Calculated properties

formula & space group & case & theory & remark & result & experimental value \\
\hline
YLu2TaO7 & No. 63 & - & GGA-PBEsol & - & ΔHf -3.49 eV/atom & - \\
AgInTeS & I212121 & - & MS2 & doubtful: it includes the strain energy of another functional's geometry & ΔHf -0.30 eV/atom & - \\
Ta3MoN2 & No. 164 & P-3m1 configuration, 12% heteroatomic pairs & PET-OMAD-S (machine-learned potential) & - & cell volume per atom 12.8 A^3/atom & - \\
Sn3Si2 & No. 74 & - & GGA-PBEsol & - & mean density of states in a window of roughly ±0.2 eV centred on EF 0.074 states/eV per atom & - \\
Ta4RuCo7 & No. 10 & (001)-plane biaxial strain: +2.4%, cell clamped out of plane & GAM & - & mean density of states in a window of roughly ±0.4 eV centred on EF 1.452 states/eV per atom; spin polarisation of the electronic states near the Fermi level -23.68 %; maximum atom-resolved spin moment 1.500 μB & - \\
Sr2LaRuO6 & P-1 & - & r²SCAN & - & maximum atom-resolved spin moment 2.120 μB; median optical transition energy 6.525 eV & - \\
CaAuGa & Pnma & +3.6% shear strain between [001] and [100] & r²SCAN & - & calculated Eg 0.00 eV & - \\
Mo2TaSnS8 & No. 38 & - & rVV10 & - & cell volume per atom 20.5 A^3/atom & - \\
Co2Cu7 & No. 162 & - & r²SCAN+rVV10 & - & ΔHf 0.08 eV/atom & - \\
VZnGa2 & No. 119 & ε = +2.4% along [001], all other strain components zero & r²SCAN & - & average nearest-neighbor distance 2.576 Å; d_min(Zn–first shell) 2.576 Å; longest Zn bond length in the first coordination shell 2.857 Å & - \\
Cd2Sn4Se5Te & No. 156 & - & PET-OMAD-S (machine-learned potential) & without LO-TO splitting & highest Γ-point phonon frequency 175 cm⁻¹ & - \\
La3Pt7Pd2 & No. 166 & - & LDA (VWN) & - & mean density of states in a window of roughly ±0.4 eV centred on EF 0.649 states/eV per atom & - \\
Ti3ZrBi2P2 & No. 187 & at 2.5 GPa & GGA-PBEsol & - & cell volume per atom 18.6 A^3/atom & - \\
Fe2Si & No. 123 & ferromagnetic & r²SCAN & - & magnetic moment 0.93 μ_B/atom & - \\
Cu4I3Cl & No. 215 & (001)-plane biaxial strain: -1.5%, cell clamped out of plane & optB88-vdW & - & calculated minimum direct band gap 1.021 eV & - \\
ErOH & No. 216 & - & HSEsol & - & maximum atom-resolved spin moment 2.939 μB & - \\
Y2InGaAl3N7 & No. 8 & - & HSE06 & - & calculated minimum direct band gap 3.007 eV & - \\
Fe2PtNi5 & No. 65 & (001)-plane biaxial strain: +0.5% & GGA-PBEsol & - & cell volume per atom 11.3 A^3/atom & - \\
PdCu2Al3 & No. 123 & (001)-plane biaxial strain: +0.8% & r²SCAN & - & mean density of states in a window of roughly ±0.2 eV centred on EF 0.229 states/eV per atom; ΔE vs. the undeformed cell 0.847 meV/atom; average of the two in-plane principal stresses (tension taken as positive) 1.341 GPa & - \\
SrMgSn2O6 & No. 146 & - & HSE06 & - & crystallographic density Dx 5.816 g/cm³; average nearest-neighbor distance 2.092 Å; lattice parameter a 5.471 Å; c 14.72 Å; Sr-site bond length averaged over the 6 nearest neighbours 2.519 Å & - \\
Nd2FeCoO6 & No. 123 & at 10 GPa & revTPSS & doubtful: the cells may be in different spin or electronic states, so their differences needn't come from the stated change & mean density of states in a window of roughly ±0.2 eV centred on EF 0.526 states/eV per atom; spin polarisation of the electronic states near the Fermi level -7.18 %; maximum atom-resolved spin moment 2.836 μB & - \\
LaBi & No. 123 & - & r²SCAN & - & lattice parameter a 4.297 Å; c 3.509 Å; crystallographic density Dx 8.915 g/cm³; average nearest-neighbor distance 3.509 Å; d_min(Bi–first shell) 3.509 Å; longest Bi bond length in the first coordination shell 3.509 Å & - \\
Mg2Hg2SSe3 & No. 160 & - & PET-MAD-S 1.6 (machine-learned potential) & - & compression modulus 49 GPa & - \\
NaAc2OsSe6 & No. 225 & - & GGA-PBEsol & - & cell volume per atom 24.7 A^3/atom & - \\
2H-ScCuO2 & P63/mmc & -0.75% uniaxial strain along [0001] & GGA-PBEsol & - & electron band mass 0.97 m_0 & - \\
theta-Al2O3 & - & - & HSE06 & - & cell volume per atom 9.4 A^3/atom & volume 9.37 Å³/atom (diffraction) \\
CaZnV2O7 & No. 5 & - & HSE06 & - & calculated Eg 4.52 eV & - \\
HfSi3S8 & No. 12 & - & r²SCAN & - & ΔHf -0.67 eV/atom & - \\
TaRhCu4 & No. 216 & - & r²SCAN & - & ΔHf -0.15 eV/atom & - \\
Mg2HgCdTe4 & No. 156 & - & M08-SO & - & calculated Eg 2.75 eV & - \\
Fe3CoPdIr & No. 156 & - & HISS & - & magnetic moment 2.13 μ_B/atom & - \\
half-Heusler YNiBi & No. 216 & (001)-plane biaxial strain: -2% & GW (G₀W₀@PBE) & - & calculated Eg 0.60 eV & - \\